Calculations on Rh substituting for Co in a sheet of CoAlCl6 (1 in 4) with DFT (LDA) yield an E_vac − E_VBM of 6.71 eV.
Calculations on a neutral Cu antisite on the Pt site (CuPt) (next to 2 Cu and 10 Pt) in Pt-Cu compound Pt3Cu in Cmmm, orthorhombic (in the platinum-rich limit, using a cell of 32 atoms) with DFT (PBEsol) yield a defect formation enthalpy ΔH_f of 0.60 eV.
Calculations on a neutral Te vacancy in a sheet of InSiTe3 (30-atom cell) with vdW-DF3-opt2 (remark: doubtful) yield an E_vac − E_VBM of 5.47 eV.
With DFT (r2SCAN), we obtain for BaGe3Te4 in Pm, monoclinic a calculated band gap of 0.64 eV.
With MVS, we obtain for a Si dopant on a N site (SiN) (next to 1 Al, 2 Ga and 1 In) in indium gallium aluminum nitride InGaAlN3 in Cc, monoclinic (16.7% Si substitution) (remark: doubtful: the moment doesn't fit the electron count, so bands are partly filled on this k-mesh) a calculated widest DOS gap near the Fermi level E_F of 0.487 eV and a calculated energy of the lowest unoccupied state relative to the highest occupied state of 0.000 eV.
With MS-PBEl, we obtain for a neutral O interstitial in AuSn3Sb in P1 (30-atom cell, from the pure elements) (remark: doubtful: it includes the strain energy of another functional's geometry) a defect formation enthalpy ΔH_f of -1.37 eV.
With DFT (r2SCAN), we obtain for a neutral Bi monovacancy (VBi) in Li-Mg-Cd-Bi compound Li2MgCdBi2 in P-4m2, tetragonal (supercell size: 24 atoms) an average displacement of first-nearest-neighbor atoms away from the defect site of -0.063 Å and a max. displacement of host atoms of 0.529 Å.
Calculations on the Sr-Au-Al compound SrAu2Al2 in P4/nmm, tetragonal with WC yield a mean density of states in a window of roughly ±0.2 eV centred on E_F of 0.434 states/eV per atom.
With DFT (PBEsol), we obtain for ZnC4H4O4 in C2, monoclinic a calculated widest DOS gap near the Fermi level E_F of 5.006 eV and a calculated energy of the lowest unoccupied state relative to the highest occupied state of 5.006 eV.
Calculations on a two-dimensional (2D) nanosheet of chromium sulfide CrS2 in R3m, rhombohedral (4 monolayers) with HISS yield a calculated band gap of 0.99 eV.
Calculations on a P dopant on a Te site (PTe) (site 1 of 3) in Hg6SSe2Te3 in P1, triclinic (1/9 substitution) with DFT (r2SCAN) yield a substitution energy E_sub of 0.98 eV.
With rev-vdW-DF2, we obtain for a neutral Ag antisite on the Zn site (AgZn) (14-fold site) in Ag-Cu-Zn compound AgCu2Zn3 in P4/mmm, tetragonal (supercell size: 24 atoms) (remark: doubtful) a mean density of states in a window of roughly ±0.4 eV centred on E_F of 0.243 states/eV per atom.
Calculations on a vanadium dopant on a Hf site in hafnium sulfide HfS3 in P2_1/m, monoclinic (1/8 substitution) with HSE06+D3(BJ) yield a calculated widest DOS gap near the Fermi level E_F of 1.954 eV, a calculated energy of the lowest unoccupied state relative to the highest occupied state of 1.954 eV, a net spin magnetic moment per cell of 1 μ_B and a highest spin moment of any atom of 1.363 μ_B. Experiment gives undoped HfS3 (P21/m) a band gap of 1.95 eV.
Calculations on a neutral Si monovacancy (VSi) in CaGePd2Si in P4/nmm, tetragonal (supercell size: 40 atoms) with DFT (r2SCAN) yield a mean density of states in a window of roughly ±0.4 eV centred on E_F of 0.432 states/eV per atom.
With optB88-vdW, we obtain for a Co dopant on a Ru site (CoRu) in Ru-Al compound RuAl6 in Cmcm, orthorhombic (1/4 substitution) (remark: doubtful: it includes the strain energy of another functional's geometry) a substitution energy E_sub of 0.96 eV.
With MACE-MPA-0 (machine-learned potential), we obtain for a neutral Pb antisite on the Te site (PbTe) (next to 3 Cd, 2 Pb and 1 Sn) in lead cadmium tin telluride PbCdSnTe3 in P1, triclinic (supercell size: 36 atoms, reference: pure elements) a defect formation enthalpy ΔH_f of 1.30 eV.
Calculations on the neutral Rh self-interstitial (Rh_i) in yttrium rhodium telluride Y6RhTe2 in P31m, trigonal (supercell size: 27 atoms) with DFT (r2SCAN) yield a max. displacement of host atoms of 0.481 Å.
With DFT (r2SCAN), we obtain for the (110) surface of Hf2VPt in P4/mmm (6.9 Å film) a surface formation energy of 1.72 J/m2.
Calculations on Br substituting for I (6-fold site) in AgHgSI in Pmma (1 in 8) with DFT (r2SCAN) yield a cell parameter a of 10.07 Å, a unit cell dimension b of 4.648 Å, a unit cell dimension c of 10.09 Å, a mean dopant-site bond length (CN = 6) of 3.256 Å and a lattice volume change on a per-atom basis of -1.117 %.
Calculations on a (10-10) slab of Mn-Fe-Al compound Mn2Fe3Al4 (~14 Å thick, indexed on the ordered crystal's axes) with DFT (r2SCAN) (remark: doubtful) yield a WF of 4.04 eV.
Calculations on the mercury zinc cadmium telluride Hg6ZnCdTe8 in P1, triclinic with Stillinger-Weber (force field) yield a G_VRH of 15.84 GPa, a Young's modulus E in the Hill approximation of 42.41 GPa, a highest zone-center phonon frequency of the computed cell of 247.2 1/cm, an alloy formation enthalpy from the Pc parent compounds Hg3ZnTe4 and Hg3CdTe4 of 0.482 meV atom⁻¹, a Hill-averaged Poisson ratio of 0.338 and an aggregate compressional wave velocity V_P of 2.932 km s⁻¹.
With vdW-DF, we obtain for Al substituting for Mn in NaMnCl3 in R-3 (1 in 6) a net spin magnetic moment per cell of 24 μ_B and a highest spin moment of any atom of 4.433 μ_B.
With hybrid DFT (HSE06), we obtain for a (001) slab of V-Pt compound VPt3 in P2_1/m, monoclinic (film thickness 8.9 Å) a calculated band gap of 0.00 eV.
With DFT (r2SCAN), we obtain for the rubidium molybdenum arsenide Rb2Mo3As3 in P-6m2, hexagonal a mean density of states in a window of roughly ±0.4 eV centred on E_F of 0.502 states/eV per atom.